First-principles data

We ran G0W0@r²SCAN on marcasite-type RuAs2 (on the r2SCAN structure) and found that its calculated band gap is 0.89 eV. Experimentally, it has a band gap of 0.8 eV (powder, 300 K, optical reflectance).
When LaCuOS (space group P4/nmm) (on the r2SCAN structure) is calculated with r²SCAN with spin-orbit coupling, the calculated band gap is 1.93 eV. Measurements on it find a band gap of 3.1 eV (ZrCuSiAs type, direct).
When Cs2MgSn3Se8 (space group P212121) (on the r2SCAN+rVV10 structure) is calculated with B3LYP (remark: it relaxed far from the starting structure), the calculated band gap is 2.45 eV. As measured, it has a band gap of 1.92 eV (orthorhombic).
We ran HSE06+D3 on RbTi2(PO4)3 (space group R-3c) and found that its calculated band gap is 4.60 eV.
We ran HSE06 on wurtzite-stannite Cu2MgSiS4 and found that its calculated band gap is 3.06 eV. Experiment gives it a band gap of 3.2 eV (powder, UV/Vis/NIR diffuse reflectance).
We ran r²SCAN+rVV10 on iridarsenite (IrAs2) (space group P21/c) and found that its calculated band gap is 0.92 eV. As measured, it has an optical gap of 1.0 eV (298 K, approximate).
We ran HSE06+D3 on Mg7Si4O14(OH)2 (space group C2) and found that its calculated band gap is 6.65 eV.
We ran HSE06 on 1:2 ordered perovskite Ba3MgTa2O9 (on the r2SCAN structure) and found that its calculated band gap is 4.88 eV.
When CaGeO3 perovskite (space group Pnma) is calculated with B3LYP, the calculated band gap is 3.87 eV.
When cubic spinel CdIn2O4 (on the r2SCAN structure) is calculated with HSE06, the calculated band gap is 2.53 eV.
We ran AM05 on stannite-type Cu2ZnGeSe4 and found that its calculated band gap is 0.00 eV. As measured, Cu2ZnGeSe4 (phase not stated) has a band gap of 1.6 eV (direct).
We ran optB86b-vdW on stolzite (PbWO4) and found that its calculated band gap is 3.24 eV. In the lab, it shows an optical gap of 4.3 eV (exciton peak from polarized reflectivity).
When Cs3Sb2I9 (space group P-3m1) is calculated with optB88-vdW, the calculated band gap is 1.37 eV. As measured, it has a band gap of 2.05 eV (layered perovskite).
When molybdite (MoO3) (on the r2SCAN+rVV10 structure) is calculated with DD-r²SCANH with spin-orbit coupling, the calculated band gap is 3.85 eV. In experiments on it, the optical gap is 3.05 eV.
When Zn2MoO4(SeO3) (space group P21) (on the r2SCAN structure) is calculated with DD-r²SCANH with spin-orbit coupling, the calculated band gap is 6.58 eV.
When TlTaS3 (space group Pnma) is calculated with revPBE (remark: it relaxed far from the starting structure), the calculated band gap is 0.84 eV. In the lab, it shows an optical gap of 0.78 eV (at an unstated temperature).
We ran PBE0 on c-In2O3 and found that its calculated band gap is 3.33 eV. When it is measured, the band gap is 2.7 eV.
We ran r²SCAN0 on AlVTe2O8 (space group P21/c) and found that its calculated band gap is 5.18 eV. When it is measured, the band gap is 2.9 eV (UV-vis diffuse reflectance).
When Ba2In2Se5 (space group Pbca) (on the r2SCAN+rVV10 structure) is calculated with G0W0@HSE06, the calculated band gap is 3.04 eV.
We ran PBE0 on Y-124 (Ba2YCu4O8) and found that its calculated band gap is 0.00 eV.
When BaCuTeF (space group P4/nmm) (on the r2SCAN structure) is calculated with LC-ωPBE, the calculated band gap is 6.23 eV. As measured, it has a band gap of 2.3 eV (P4/nmm, 298 K, bulk).
When cubic KZnF3 is calculated with BEEF-vdW, the calculated band gap is 3.94 eV.
When TlBiS2 (space group R-3m) is calculated with vdW-DF2, the calculated band gap is 0.63 eV. When it is measured, the band gap is 0.4 eV.
When zinc-blende CuBr (on the r2SCAN structure) is calculated with r²SCANh, the calculated band gap is 1.80 eV. Experiment gives CuBr (F-43m) a band gap of 3.08 eV.